rVV10 gives C10H10O2S2 (C2/c) (+0.75% biaxial strain in the (010) plane) a V/N of 10.3 Å³/atom. In the lab, unstrained C10H10O2S2 (C2/c) shows a volume of 10.54 Å³/atom (153 K, diffraction).

HSE12s gives RhAuCd2In2 (P4/mmm) a calculated energy gap of 0.00 eV.

LAK predicts that spinel MgV2O4 (Fd-3m) (remark: not the ground state) has a net magnetization of 0.57 μ_B/atom.

r2SCAN+D4 predicts that C6H14N2Te10 (P-1) has a static relative permittivity of 13.1.

rev-vdW-DF2 predicts that SnTi3S8 (R-3m) has a V/N of 20.6 Å³/atom.

HSE gives Sr4TaVN2O6 (Amm2) a V/N of 14.1 Å³/atom.

v2-sregTM gives ordered Mg0.75Hg0.25S0.75Se0.25 (Amm2) (on the lattice of Cd3HgS3Se) a m_h* (harmonic average over directions) of 0.507 m0.

LDA (VWN) predicts that LuCoGa5 (P4/mmm) has a calculated energy gap of 0.00 eV. Experiment gives LuCoGa5 (P4/mmm) a band gap of 0 eV (a metal, no gap).

GGA-PBEsol gives CoCu (P3m1) a M_orb for the most magnetic atomic species of 0.072 Bohr magnetons.

HSE gives AuCuO (P21/m) (+0.5% biaxial strain in the (100) plane) a V/N of 15.4 Å³/atom.

vdW-DF-cx gives La2Pd2Ag (Cmmm) (-3% biaxial strain in the (001) plane, other dimensions held) a DOS near E_F (about ±0.2 eV) of 0.683 states/eV per atom.

GGA-PBEsol predicts that NiAu2CuSn2 (Immm) has an E_form of -0.15 eV atom⁻¹.

r²SCAN predicts that La4NiPt3Sn2 (Cm) (-1% biaxial strain in the (010) plane) has a R(589 nm) of 49.49 %, a 589 nm refractive index of 2.879, an extinction coefficient at 589 nm of 2.784, a 193 nm refractive index of 1.233 and an extinction coefficient at 193 nm of 2.148.

Stillinger-Weber (force field) gives ordered Hg0.4Zn0.6Se (R3m) a V/N of 24.8 Å³/atom.

r²SCAN gives In5GaAs3Sb3 (Pmm2) (remark: doubtful) an extinction coefficient at 589 nm of 1.199.

GGA-PBEsol gives BaSrPt (P4/nmm) a V/N of 32.9 Å³/atom.